GFN1-xTB (tight binding) run on zinc-blende BAs, +3% isotropic strain within the (001) plane finished: volume = 14 Å^3/atom; vs experiment: unstrained BAs (F-43m): volume = 13.63 Å³/atom (diffraction)
PBEsol run on MgZn3F8 (Immm) finished: incompressibility = 109 GPa
Tersoff (force field) run on SiGe (P-6m2) finished: volume = 21 Å^3/atom
PBE run on Cu (Fm-3m), -0.75% biaxial strain in the (001) plane finished: basal-plane resistivity scaling figure of merit (ρ_0λ) = 6.745 10⁻¹⁶ Ω m², ρ_0 × λ (∥ c) = 6.710 10⁻¹⁶ Ω m², strain energy = 0.701 meV per atom, average in-plane stress (tensile positive) = -1.107 GPa
PW91 run on LiGa (Fd-3m) finished: volume = 15 Å^3/atom; vs experiment: volume = 14.67 Å³/atom (diffraction)
MACE-MPA-0+D3(BJ) (machine-learned potential) run on alpha-MgH2, pressure: 7.5 GPa finished: volume = 9 Å^3/atom; vs experiment: MgH2 (P42/mnm) at ambient pressure: volume = 10.27 Å³/atom (diffraction)
HSE06@PBE run on 2H-SnS2 (P-3m1) finished: calculated lowest direct bandgap = 2.567 eV; vs experiment: smallest direct gap = 2.88 eV (optical measurement)
PBEsol run on SrGaSnH (P3m1), uniaxially strained by +4.5% along [0001] finished: volume = 22 Å^3/atom; vs experiment: unstrained SrGaSnH (P3m1): volume = 22.59 Å³/atom (diffraction)
PBEsol run on CdTe finished: unit cell dimension a = 6.493 Å, volumetric mass density = 5.825 g/cc, ⟨d_NN⟩ = 2.811 Å, average nearest-neighbor distance around Cd (CN = 4) = 2.811 Å; vs experiment: a = 6.48 Å (zincblende, 300 K), density = 5.9 g/cm³ (298 K)
PBEsol run on Heusler TiCu2In finished: electronic DOS in a window of about ±0.2 eV centered on the Fermi energy = 0.482 states/eV per atom, mean Fermi velocity ⟨v_F⟩ = 4.435 10⁵ m/s, G_VRH = 52.13 GPa, VRH-averaged elastic modulus E = 138.6 GPa, elastic tensor component C11 = 165.0 GPa, elastic tensor component C12 = 120.8 GPa
HSEsol run on rock-salt BaTe, -2% isotropic strain within the (001) plane finished: calculated lowest direct bandgap = 2.465 eV
PET-OMat-S+D3(BJ) (machine-learned potential) run on Ga2AlP2N (Cm) finished: volume = 17 Å^3/atom